Computed values

Compound; Space group; Case; Functional; Result; experiment
MgPb₃S₄; Pm3̄m; -; r2SCAN; formation energy -0.8 eV per atom; -
rock-salt NaCl; Fm3̄m; -; SCAN; V/N 21 Å³ per atom; volume = 21.99 Å³/atom (293 K, diffraction)
HfNiSi; F4̄3m; -; PBE; bulk elastic modulus 155 GPa; -
BaAlGeH; P3m1; +2% biaxial strain parallel to (0001); BLYP; effective mass of electrons 0.08 m_e; -
Zn2HgSeTe2; I-4m2; -; PBE+D3; theoretical direct band gap 0.150 eV; -
hexagonal diamond Si; -; external pressure of 8 GPa; PBEsol; V/N 19 Å³ per atom; Si (Fd-3m) at ambient pressure: volume = 20.02 Å³/atom (300 K, diffraction)
ZrNbC₂; P4/mmm; -; PET-OMAD-S (machine-learned potential); "isotropic aggregate VS 4.588 km/s; Debye characteristic temperature from elastic data 665.7 K"; -
purple plague (AuAl₂); Fm3̄m; external pressure of 5 GPa; r2SCAN; V/N 17 Å³ per atom; AuAl2 (Fm-3m) at ambient pressure: volume = 18.00 Å³/atom (diffraction)